orthorhombic Ge₂La₃Sc (Immm) | r2SCAN meta-GGA | interband contribution to ε_2 at 3 eV: 13 | interband contribution to ε_2 at 5 eV: 7.8
monoclinic Bi₃Se₂Te₂ (C2/m) | r2SCAN+rVV10 | elastic tensor component C44: 4.7 GPa | elastic tensor component C55: 4.0 GPa | elastic tensor component C66: 7.9 GPa | elastic tensor component C15: 4.0 GPa | elastic tensor component C25: 2.9 GPa | elastic tensor component C35: 5.1 GPa
orthorhombic BaSe₂Zn (Pmc2₁) | r2SCAN+rVV10 | effective mass of electrons along the crystallographic a axis: 0.17 m₀ | electron effective mass along c: 0.41 m₀ | effective electron mass in the b direction: 1.1 m₀
rhombohedral Cu₂PtRh (R-3m) | r2SCAN meta-GGA | m(Rh): 0.41 μ_B | m(Cu): 0.04 μ_B
monoclinic C₆H₆MnN₄S₂ (P2₁/c) | r2SCAN+rVV10 | volume per atom: 13.0 A^3/atom [lab value: volume 13.77 Å³/atom (113 K, diffraction)]
tetragonal CrMo₃V₄ (P4/mmm) | r2SCAN meta-GGA | average Bader volume of V: 11.0 Å^3 | average Bader volume of Mo: 17.8 Å^3 | average Bader volume of Cr: 14.3 Å^3
Cs2BaCu2Cl6 (C2/m) | r2SCAN+rVV10 | hole eff. mass (b direction): 3.5 m₀ | hole mass m_h at 16 degrees from [10−1]: 22 m₀ | hole mass m_h at 15 degrees from [101]: 41 m₀
tetragonal BiOPSr₄ (I4mm) | r2SCAN meta-GGA | r2SCAN band gap without spin-orbit coupling: 1.44 eV